Calculated properties

According to PET-OMAD-S (machine-learned potential), monoclinic Mg6ZnHgSe6Te2 (space group Cm) has a bulk modulus of 44 GPa. Experiment gives bulk PbSe0.5Te0.5 (alloy, Fm-3m) a band gap of 0.3 eV (300 K, optical gap). According to HSE06, a tetragonal ordered PbSe0.5Te0.5(110) slab (space group P4/nmm) (9.4 Å thick) has a calculated lowest direct band-gap energy E_dir of 1.140 eV. At the r2SCAN0 level, LaYMo2N6 (space group Pm) (remark: doubtful: it includes the strain energy of another functional's geometry) shows an energy relative to the composition-weighted average of YMoN3 and LaMoN3 in their P21/m forms of 18.58 meV atom⁻¹. At the r2SCAN+D3(BJ) level, a two-dimensional (2D) nanosheet of monoclinic GeSbSe (space group C2/m) (1-layer) shows an E_vac − E_CBM of 4.26 eV. According to rev-vdW-DF2, Ti2S3Se (space group Pm) has a volume of 19.5 Å3/atom. At the EAM (force field) level, tetragonal Ti3Mo2Pt (space group P4/mmm) shows a G_VRH of 68.24 GPa, a VRH Young's modulus of 181.0 GPa, a single-crystal elastic constant C11 of 233.8 GPa, a single-crystal elastic constant C12 of 142.3 GPa, a single-crystal elastic constant C13 of 146.7 GPa and a single-crystal elastic constant C33 of 224.8 GPa. At the LDA level, a (110) film of TiRuIrAl (about 11 Å thick) shows a work function φ of 4.64 eV. At the r2SCAN level, a scandium-for-zirconium substitution (18-fold site) in hexagonal Zr2Co12P7 (space group P-6) (1 of 4 replaced) shows a substitutional energy of -0.10 eV.